Calculated properties

We ran r2SCAN on Pt4AgTiCu4 (Pmmm, No. 47) (-3% isotropic strain within the (100) plane) and found that its mean atomic volume is 13.8 Å^3/atom. When PoO2 (Fm-3m, No. 225) is calculated with HISS+SOC, the mean atomic volume is 13.2 Å^3/atom. In experiments on it, the volume is 15.33 Å³/atom (diffraction). When cubic spinel ZnGa2O4 is calculated with PBEsol, the mean atomic volume is 10.4 Å^3/atom. When Ba3Sc2Cu2O5S2 (I4/mmm) is calculated with WC, the mean atomic volume is 16.3 Å^3/atom. We ran HSE06 on ZrWSi (Fmmm, No. 69) and found that its mean atomic volume is 16.2 Å^3/atom. When LaInGaAl2 (Cmcm, No. 63) is calculated with LDA, the mean atomic volume is 21.2 Å^3/atom. We ran r2SCAN+D3(BJ) on HfZrTiN3 (P-3m1) and found that its mean atomic volume is 11.0 Å^3/atom. When La2W4PbSiGe2C2 (I4mm, No. 107) is calculated with rev-vdW-DF2, the mean atomic volume is 17.8 Å^3/atom. When SnMoS2Se2 (P-6m2) is calculated with LDA, the mean atomic volume is 20.2 Å^3/atom. We ran HSE06 on ZrNiCuSi2 (I-4m2, No. 119) (-1.2% uniaxial strain parallel to [100]) and found that its mean atomic volume is 13.8 Å^3/atom. When Mg2SeTe (R3m) is calculated with LAK, the mean atomic volume is 30.4 Å^3/atom. We ran CHGNet 0.3.0 (machine-learned potential) on ordered In0.75Al0.25Sb (Pm, No. 6) and found that its mean atomic volume is 34.9 Å^3/atom. When MgAs2 (I4122, No. 98) (under 4 GPa pressure) is calculated with r2SCAN, the mean atomic volume is 22.3 Å^3/atom. We ran LDA on Ir2RhPt (I-4m2, No. 119) and found that its mean atomic volume is 14.0 Å^3/atom. We ran HSE06 on HgTe (F-43m) (+1% uniaxial strain along [111]) and found that its mean atomic volume is 35.6 Å^3/atom. As measured, unstrained HgTe (F-43m) has a volume of 34.01 Å³/atom (diffraction). We ran PBEsol+D3(BJ) on Ba2MgO3 (Immm, No. 71) and found that its mean atomic volume is 16.5 Å^3/atom. When TiMnRhPb (F-43m, No. 216) is calculated with MACE-MPA-0 (machine-learned potential), the mean atomic volume is 16.5 Å^3/atom. When Hf2ZrCN2 (P3m1, No. 156) (-1.5% uniaxial strain parallel to [11-20]) is calculated with HSE06, the mean atomic volume is 11.9 Å^3/atom. We ran SOGGA on TaCoCuAl (Pmm2) and found that its mean atomic volume is 13.3 Å^3/atom. We ran r2SCAN on MgZnO2 (P-6m2) (+1% biaxial strain in the (10-10) plane) and found that its mean atomic volume is 11.2 Å^3/atom. When ZrAgGa2 (P4/mmm, No. 123) (under 1.5 GPa pressure) is calculated with PET-MAD-S 1.6 (machine-learned potential), the mean atomic volume is 17.2 Å^3/atom. When scheelite-type ScVO4 (I41/a, No. 88) is calculated with WC, the mean atomic volume is 10.3 Å^3/atom. In experiments on ScVO4 (I41/amd), the volume is 11.72 Å³/atom (diffraction). We ran HSE06 on Ta2VSiC4 (P3m1, No. 156) and found that its mean atomic volume is 12.4 Å^3/atom. When CuGa3P2Te2 (P-4m2, No. 115) is calculated with PBEsol, the mean atomic volume is 23.2 Å^3/atom.